Computed values

ZrTiSi (R3m) | SCAN (remark: doubtful: it includes the strain energy of another functional's geometry) | E_f -0.3 eV per atom
B1 indium mononitride | WC | E_f 0.2 eV per atom; vs measured: InN (wurtzite, P63mc): formation enthalpy = -4.6 kcal/mol (298 K)
SnAl2C2 (P-3m1) | GGA-PBEsol | E_f 0.4 eV per atom
RuCoNiAl3 (P4mm) | GGA-PBE | E_f -0.6 eV per atom
TiMo (Pm-3m) | r²SCAN | E_f 0.0 eV per atom
InGaAlP3 (Imm2) | GGA-PBE | E_f -0.4 eV per atom
PtRh (R-3m) | SevenNet-l3i5 (machine-learned potential) | E_f 0.0 eV per atom
HfWTiC (P-6m2) | optB86b-vdW (remark: doubtful: it includes the strain energy of another functional's geometry) | E_f -0.2 eV per atom
TaV2N3 (P-6m2) | GGA-PBE (remark: doubtful: it includes the strain energy of another functional's geometry) | E_f -1.1 eV per atom
InGaN2 (P-4m2) | PET-OMAD-S (machine-learned potential) | E_f -0.3 eV per atom
TaNb2N3 (P-62m) | r²SCAN | E_f -1.3 eV per atom
Nb2TaCN2 (P3m1) | PET-MAD-S 1.6 (machine-learned potential) | E_f -1.1 eV per atom
marcasite-type iron diselenide (Pnnm) | GGA-PBE (remark: doubtful: it includes the strain energy of another functional's geometry) | E_f -0.3 eV per atom; vs measured: formation enthalpy = -0.376 eV per atom (give or take 0.052, at 298 K)
Hf2ZrTiN4 (I4/mmm) | rev-vdW-DF2 (remark: doubtful: it includes the strain energy of another functional's geometry) | E_f -2.0 eV per atom
AlNbC2 (P-6m2) | GGA-PBEsol | E_f 0.1 eV per atom
Mo3Ni (Pm-3m) | PET-OMat-S (machine-learned potential) | E_f 0.1 eV per atom
anhydrite (CaSO4) (Cmcm) | r²SCAN | E_f -2.4 eV per atom; vs measured: formation enthalpy = -1434.5 kJ/mol, or -2.4779 eV/atom (298 K, anhydrous)
rock-salt lead monoselenide | GGA-PBEsol | E_f -0.6 eV per atom; vs measured: formation enthalpy = -102.9 kJ/mol (298 K)
RuIr (P-3m1) | SevenNet-0 (machine-learned potential) | E_f 0.1 eV per atom
Li5Sn2 (R-3m) | GGA-PBEsol | E_f -0.4 eV per atom; vs measured: formation enthalpy = -282 kJ/mol (δ)
RbLuSe2 (R-3m) | GGA-PBEsol | E_f -1.7 eV per atom
RuCoSi (F-43m) | GGA-PBEsol | E_f -0.1 eV per atom
MoTaC2 (R3m) | r2SCAN+SOC | E_f 0.1 eV per atom
LuAsO3 (R-3c) | r²SCAN | E_f -2.2 eV per atom
YGaN2 (P-4m2) | PET-MAD-S 1.6 (machine-learned potential) | E_f -1.0 eV per atom
antimony thiophosphate (I-4) | GGA-PBEsol | E_f -0.1 eV per atom
Ti2VCN2 (I4/mmm) | optB86b-vdW | E_f -1.5 eV per atom
NaAlGe (P4/nmm) | r²SCAN | E_f -0.3 eV per atom
TiSiC2 (R3m) | PET-OMat-S (machine-learned potential) | E_f -0.1 eV per atom
SnSi5 (I-4m2) | LDA | E_f 0.1 eV per atom
TaW2CN2 (P-6m2) | r²SCAN | E_f -0.6 eV per atom
TaAl2B6 (R-3m) | GGA-PBEsol | E_f -0.3 eV per atom